OFR2 predicts that iridium triarsenide (Im3̄, No. 204) has a shear modulus (isotropic average) of 93.4 GPa, a Young's modulus (isotropic average) of 232 GPa, an effective isotropic Poisson ratio of 0.241, a second-order elastic constant C11 of 286 GPa, a second-order elastic constant C12 of 80.3 GPa and a second-order elastic constant C13 of 80.3 GPa.
HLE17 gives orthorhombic palladium disulfide (Pbca, No. 61) (structure from r2SCAN with the rVV10 vdW correction) a calculated Eg (direct) of 1.04 eV.
HSE06+D3 predicts that neodymium scandate (Pnma, No. 62) has a formation energy of -3.74 eV atom⁻¹.
HSE06+D3 predicts that trirutile nickel tantalate (remark: D3 may have made this false) has a calculated bandgap energy of 4.49 eV.
PBE0 gives half-Heusler titanium cobalt antimonide a bulk modulus B of 165 GPa.
r2SCAN+rVV10, corrected for spin-orbit coupling predicts that MoPt2-type VPt2 (Immm) has a formation energy of -0.60 eV atom⁻¹. Experiment gives it a formation enthalpy of -111.6 kJ/mol (direct synthesis calorimetry at 1473 K).
rev-vdW-DF2 predicts that D022 Pd₃Ta has a formation energy of -0.50 eV atom⁻¹. In experiments on it, the formation enthalpy is -144.4 kJ/mol (direct synthesis calorimetry at 1473 K).
AM05 gives potassium lead chloride (P2₁/c, No. 14) (remark: it relaxed far from the starting structure) a bulk modulus B of 17 GPa.
r2SCAN+D4 gives D023 hafnium trialuminide (I4/mmm, No. 139) an average volume per atom of 16.7 A^3/atom.
LAK predicts that B3 beryllium selenide has an average volume per atom of 17.6 A^3/atom.
optB88-vdW gives T1-pentamolybdenum trisilicide an average volume per atom of 14.5 A^3/atom. When it is measured, the volume is 14.17 Å³/atom (diffraction).
r2SCAN0 predicts that Ca2ZnSi2O7 (P-421m) has a formation energy of -3.06 eV atom⁻¹.
rev-vdW-DF2 predicts that perovskite gadolinium scandate has an a of 5.755 Å, a cell length b of 7.942 Å and a cell length c of 5.481 Å. When it is measured, a = 5.745, b = 7.931, c = 5.481 Å (orthorhombic perovskite, Pnma setting, powder X-ray diffraction, on the paper's own axes).
rVV10 predicts that hexagonal Laves phase LaOs₂ has a μ_spin(Os) of 0.00 Bohr magnetons.
r2SCAN+rVV10 gives spinel cobalt chromite (Fd3̄m, No. 227) a μ_spin(Co) of 2.38 Bohr magnetons and a μ_spin(Cr) of 2.41 Bohr magnetons.
PET-MAD (a learned potential that was trained on r2SCAN), at its own relaxed structure and not DFT's gives indium fluoride (R3̄c, No. 167) an average volume per atom of 14.5 A^3/atom. Measurements on InF3 (R-3c) find a volume of 15.19 Å³/atom (diffraction).
r2SCAN0 predicts that marcasite-type ruthenium diantimonide has a θ_Debye of 401 K. In the lab, it shows a Debye temperature of 359 K (single crystal, calorimetric, specific heat).
HSE06+D3 gives cubic Sc2O3 (Ia-3) a calculated Eg (direct) of 5.75 eV. In experiments on Sc2O3 (Ia-3), the band gap is 5.7 eV.
optB86b-vdW predicts that hexagonal copper(II) selenide has an average volume per atom of 20.1 A^3/atom. Experimentally, it has a volume of 19.31 Å³/atom (diffraction).
HSE06 gives cubic barium fluoride (structure relaxed at the r²SCAN level) (remark: on the structure from r²SCAN) an electronic contribution to the dielectric constant of 2.20. Experiment gives it an electronic permittivity of 2.15.
PBEsol predicts that matlockite-type lanthanum oxychloride has a calculated bandgap energy of 3.93 eV.
r2SCAN+rVV10, Reuss's bound at 300 K predicts that rock-salt EuS (Fm-3m) has a bulk modulus B of 55 GPa. Experiment gives it a bulk modulus of 61 GPa (298 K).
rev-vdW-DF2 predicts that orthorhombic praseodymium scandate has an a of 5.812 Å, a cell length b of 8.044 Å and a cell length c of 5.611 Å. Measurements on PrScO3 (Pnma) find a = 5.78, b = 8.024, c = 5.607 Å (orthorhombic perovskite, Pnma setting, powder X-ray diffraction, on the paper's own axes).
PBEsol predicts that strontium gallate (P2₁/c, No. 14) has a static εr of 10.7. In the lab, SrGa2O4 (P21/c) shows a static permittivity of 9.2 (ceramic, microwave frequency, sintered at 1275 C).
QSGW gives CdNa₂S₄Sn (C2, No. 5) (structure from r2SCAN with the rVV10 vdW correction) a calculated bandgap energy of 4.26 eV.
PBEsol gives Hg3Se2Br2 (C2/m) an average volume per atom of 28.8 A^3/atom. In experiments on Hg3Se2Br2 (C2/m), the volume is 28.79 Å³/atom (diffraction).
r2SCANh gives zinc-blende indium phosphide a calculated bandgap energy of 1.52 eV. In experiments on it, the band gap is 1.42 eV (zincblende, 0 K).
LDA predicts that C15 HfMo₂ has a formation energy of -0.15 eV atom⁻¹. Measurements on HfMo2 (Fd-3m) find a formation enthalpy of -19.2 kJ/mol (powder, high-temperature direct synthesis calorimetry).
r2SCAN+D3 predicts that CsCuS₃Zr (Cmcm, No. 63) has a calculated bandgap energy of 0.86 eV. When CsCuS3Zr (Cmcm) is measured, the band gap is 1.42 eV (diffuse reflectance).
BLYP gives beta-sodium ferrite a calculated bandgap energy of 1.53 eV.
PBEsol gives gadolinium hexaboride (Pm3̄m, No. 221) a formation energy of -0.46 eV atom⁻¹.
PBE0 gives FeO₄V₂ (Fd3̄m, No. 227) a calculated Eg (direct) of 2.95 eV.